At the PET-OMAD-S (machine-learned potential) level, Nb₃P₄Ta (space group C2, monoclinic) shows a lowest zone-centre optic mode frequency (negative when imaginary) of 126.2 1/cm.
According to PBE, CLuNi₂ (space group P6₂22, hexagonal) has a lattice parameter along the a axis of 4.859 Å and a cell length c of 7.378 Å.
According to PBE, LiO₈Ta₃ (space group Pmmn, orthorhombic) has an average electron effective mass of 1.05 m0.
Experimentally, As2Ba (Pc) has a volume of 28.99 Å³/atom (diffraction). According to r2SCAN+D3(BJ), As₂Ba (space group P6/mmm, hexagonal) has a mean atomic volume of 28.3 Å^3/atom.
At the PBE level, Mn2SSe (space group R-3m) shows a magnetic moment of 0.00 μB/atom.
At the EAM (force field) level, Fe₂Pt₃ (space group R3̄m, rhombohedral) (-1.5% biaxial strain in the (0001) plane, other dimensions held) shows an elastic strain energy of 9.629 meV/atom and an average of the two in-plane principal stresses (tension taken as positive) of -7.790 GPa.
At the PET-OMat-S+D3(BJ) (machine-learned potential) level, ZnCdBi4O12 (space group Pm) (+0.8% biaxial strain in the (100) plane) shows an elastic strain energy of 0.870 meV/atom and an average of the two in-plane principal stresses (tension taken as positive) of 1.212 GPa.
According to PBEsol, MoNbS₆V₂ (space group R3, rhombohedral) (+1% biaxial strain in the (0001) plane) has a mean atomic volume of 16.2 Å^3/atom.